{"compound": "Ca₂Zn₃Ga₄Sn", "space_group": "C222", "system": "In_{Zn} defect (8-fold site), 1 out of 9", "method": "r²SCAN", "N(E) within ~0.4 eV of EF [states/eV per atom]": 0.234}
{"compound": "rhombohedral lanthanum gallate", "space_group": "R3̄c", "system": "Na_{La} defect, 1 out of 6", "method": "r²SCAN", "cell parameter a [Å]": 5.523, "cell length c [Å]": 13.31, "average nearest-neighbor distance at the 3-coordinate dopant site [Å]": 2.505, "per-atom volume change ΔV/V0 [%]": -0.600}
{"compound": "strontium stannate (SrSnO₃)", "space_group": "P2₁/m", "system": "neutral V_{O} defect (site 1 of 3), 30 atoms per supercell", "method": "HSEsol", "calculated max. energy gap near EF [eV]": 3.165, "calculated occupied-unoccupied gap [eV]": 3.165, "measured": "undoped SrSnO3 (Pnma): band gap 4.1 eV"}
{"compound": "Sn3Ge2S2Se8", "space_group": "Cm", "system": "sheet, 2 layers", "method": "DFT-LDA", "remark": "doubtful", "IP [eV]": 6.05}